r2SCAN predicts that DySrSi$_{4}$N$_{7}$ in P6$_{3}$mc (remark: 4f levels left out) has a calculated band-gap energy of 3.43 eV.
HSE06 gives CaMnSn in P4/nmm a calculated band-gap energy of 0.48 eV.
r2SCAN gives La2Ni4Al3 in Cmce a calculated band-gap energy of 0.00 eV.
HSE06 gives rhombohedral ZnIn2S4 in R3m a calculated band-gap energy of 1.10 eV. As measured, it has an optical gap of 2.99 eV (from a fit that assumes a direct allowed transition, at 91 K, by optical absorption, on a single crystal).
r2SCAN+rVV10 gives K4ZnAs2 in R-3m a calculated band-gap energy of 1.11 eV.
HSE06 predicts that thallium aluminum fluoride (Tl$_{4}$AlF$_{7}$) in C2/m has a calculated band-gap energy of 4.19 eV.
HSE06 gives hafnium monosulfide in P6$_{3}$/mmc a calculated band-gap energy of 0.00 eV.
HSE06 predicts that C$_{18}$H$_{12}$Cl$_{4}$ in P2$_{1}$/c has a calculated band-gap energy of 2.29 eV.
HSE06 predicts that thallium mercury sulfide (Tl$_{8}$HgS$_{4}$) in R-3m has a calculated band-gap energy of 0.00 eV.
r2SCAN gives intermetallic Sc$_{3}$Ni$_{7}$Al$_{2}$ in R-3m a calculated band-gap energy of 0.00 eV.
r2SCAN gives intermetallic NiGaAl$_{4}$ in I4$_{1}$/amd a calculated band-gap energy of 0.00 eV.
HSE06 gives cesium zinc plutonium selenide (CsZnPuSe$_{3}$) in Cmcm a calculated band-gap energy of 2.08 eV.
HSE06 predicts that lanthanum palladium copper antimonide (LaPdCuSb$_{2}$) in P4/nmm has a calculated band-gap energy of 0.00 eV.
r2SCAN predicts that Mg2NbIr3 in Cmmm has a calculated band-gap energy of 0.00 eV.
r2SCAN gives LiTa3Rh4Sb4 in I-42m a calculated band-gap energy of 0.82 eV.
HSE06 predicts that rubidium silver plutonium oxide (Rb$_{4}$AgPu$_{3}$O$_{12}$) in Im-3m has a calculated band-gap energy of 2.13 eV.
HSE06 predicts that NiCl$_{2}$F$_{2}$ in P4/mbm has a calculated band-gap energy of 2.98 eV.
HSE06 gives intermetallic La$_{2}$YIr$_{9}$ in R-3m a calculated band-gap energy of 0.00 eV.
HSE06 predicts that actinium cobalt technetium oxide (AcCoTcO$_{6}$) in P312 has a calculated band-gap energy of 1.85 eV.
HSE06 predicts that OsKH$_{2}$Cl$_{8}$ in P-1 has a calculated band-gap energy of 2.32 eV.
r2SCAN predicts that BaPt2Si in Pnma has a calculated band-gap energy of 0.00 eV.
HSE06 predicts that radium strontium copper oxide (RaSrCu$_{2}$O$_{4}$) in P4/mmm has a calculated band-gap energy of 1.83 eV.
r2SCAN gives hafnium zirconium silicide (HfZr$_{2}$Si$_{2}$) in P4/mbm a calculated band-gap energy of 0.00 eV.
HSE06 gives sodium neptunium fluoride (NaNpF$_{5}$) in C2/c a calculated band-gap energy of 4.06 eV.
r2SCAN gives Sc$_{3}$P$_{2}$Te in P6$_{3}$/mmc a calculated band-gap energy of 0.00 eV.
r2SCAN gives LiAu6In in P-6m2 a calculated band-gap energy of 0.00 eV.
HSE06 predicts that PtK$_{2}$Cl$_{4}$F$_{2}$ in I4/mmm has a calculated band-gap energy of 3.34 eV.
HSE06 predicts that strontium calcium fluoride (SrCaF$_{5}$) in P4/mmm has a calculated band-gap energy of 0.88 eV.
r2SCAN predicts that sodium indium neptunium sulfide (Na$_{4}$InNp$_{3}$S$_{8}$) in R-3m has a calculated band-gap energy of 0.00 eV.
HSE06 predicts that SrK$_{2}$P$_{2}$O$_{7}$ in P2$_{1}$/c has a calculated band-gap energy of 6.70 eV.
HSE06 predicts that CuSr$_{2}$PoO$_{6}$ in I4/m has a calculated band-gap energy of 1.13 eV.
HSE06 predicts that zinc nickel oxide (ZnNi$_{4}$O$_{8}$) in R-3m has a calculated band-gap energy of 1.48 eV.